Zr4CN3 (No. 166) by HSE06 → atomic volume 12 Å3/atom
Al4AsSbBi2 (No. 10) by HSE06 → atomic volume 23 Å3/atom
LaVO4 (lanthanum vanadate) (No. 88), initialized in the C2/c phase by PET-OMAD-S (machine-learned potential) → B_0 122 GPa; vs experiment: LaVO4 (P21/c): bulk modulus = 106 GPa (equation of state)
MgScCuZn (No. 216) by GGA-PBEsol → B_0 81 GPa
Cd3Mg2S4Te (No. 160) by GGA-PBEsol → enthalpy of formation -0.8 eV per atom
Ti2Pt2GePb (No. 160) by WC → calculated direct band gap 1.066 eV
La3Ga2 (No. 139), -1.5% equibiaxial strain in (001) by HSEsol (remark: doubtful: it relaxed to a cell whose proportions differ from the given one's by over 8%) → lowest optical phonon frequency at Γ (imaginary shown as negative) 39.96 cm⁻¹
TaMoAsP (Imm2), on the lattice of TaNbAsP by GGA-PBEsol → electrical resistivity at 300 K 23 μΩ-cm
Cd2Hg2SeS2Te (Pm) by Stillinger-Weber (force field) → atomic volume 28 Å3/atom
Ca6Cu2AuBi3 (No. 71) by rev-vdW-DF2 → atomic volume 27 Å3/atom
YIn2Ga2N5 (Imm2) by HSE06 → calculated direct band gap 1.724 eV, hole conductivity effective mass (directional harmonic mean) 0.596 m_e
TiMn2Ga (No. 225) by r²SCAN (remark: doubtful) → density of states within about 0.2 eV of the Fermi energy 0.707 states/eV per atom, mean magnitude of the group velocity on the Fermi surface 4.161 10⁵ m/s, spin polarization near the Fermi level -27.05 %, largest single-site spin moment (m_max) 3.259 μ_B
Ti2CO (I41/amd) by GGA-PBEsol → B_0 244 GPa
RbICl2 (R-3m) by rMS-RPBEl (remark: doubtful) → hole conductivity effective mass (directional harmonic mean) 2.307 m_e
Cs2CdZn2O4 (No. 12) by HSE06 → enthalpy of formation -1.3 eV per atom
Ba2CoZnO2Se2 (P3m1) by LDA (remark: not the ground state) → largest single-site spin moment (m_max) 2.337 μ_B
TiVRu2Si4 (No. 123), fixed TiVNi2Si4 cell by PET-OMat-S (machine-learned potential) (remark: without LO-TO splitting) → ω_max(Γ) 441 cm⁻¹
CsSrP (P4/nmm) by r²SCAN (remark: without LO-TO splitting) → ω_max(Γ) 199 cm⁻¹
Mo2SnS2Se4 (P3m1) by r²SCAN-L (remark: doubtful: it includes the strain energy of another functional's geometry) → enthalpy of formation -0.5 eV per atom
InGa3As2P2 (Amm2) by AM05 (remark: doubtful: it includes the strain energy of another functional's geometry) → enthalpy of formation -0.3 eV per atom
Fe3Zn (No. 221) by MACE-MPA-0 (machine-learned potential) → lowest optical phonon frequency at Γ (imaginary shown as negative) 161.1 cm⁻¹
ZrTeS4 (No. 10), [100]–[010] shear strain: +3.6% by r²SCAN+D3(BJ) → lowest optical phonon frequency at Γ (imaginary shown as negative) 25.01 cm⁻¹
Cd2HgBeS4 (No. 160) by PET-OMat-S (machine-learned potential) → C44 17.98 GPa, Hill-averaged Poisson ratio 0.382, polycrystalline P-wave velocity 3.883 km/s, v_t (polycrystal) 1.696 km/s, Debye temperature (elastic) 199.6 K
Cd5SSeTe3 (No. 160) by Stillinger-Weber (force field) (remark: without LO-TO splitting) → ω_max(Γ) 338 cm⁻¹